First-principles data

crystal  symmetry  case  measured  theory  result
Pb₂SbBr  P3m1  -  -  LDA  computed energy gap 0.4 eV
La₃Mn₃Sn₄  Fdd2  -  -  GGA-PBE  heat of formation -0.3 eV atom⁻¹
BaCo2As2  I4/mmm  +1.5% biaxial strain in the (001) plane  -  GGA-PBE  density of electronic states g(E) within roughly 0.2 eV on either side of the Fermi level 0.800 states/eV per atom; spin polarisation near the Fermi level 31.03 %; highest spin magnetic moment among all atomic sites 0.379 μB
Cu₂GaInSe₄  I4̄  (001)-plane biaxial strain: +1.2%  -  GGA-PBEsol  strain energy E_s 1.412 meV per atom; half-trace of the in-plane stress tensor (compression negative) 0.832 GPa
InAlO₃  C2/m  -  -  HSE06@PBE  computed minimum direct band gap 3.573 eV
ordered Mg₀.₂₅Zn₀.₇₅O  I4̄2m  (100)-plane biaxial strain: +1.5%  -  PET-OMat-S (machine-learned potential)  V/N 12 Å³/atom
MnFe₂CoB₂  Cm  -  -  PET-OMat-S (machine-learned potential)  heat of formation -0.3 eV atom⁻¹
phosphorus  Cmce  at 0.5 GPa  P (Cmce) at ambient pressure: volume 19.03 Å³/atom (293 K, diffraction)  optB86b-vdW  V/N 19 Å³/atom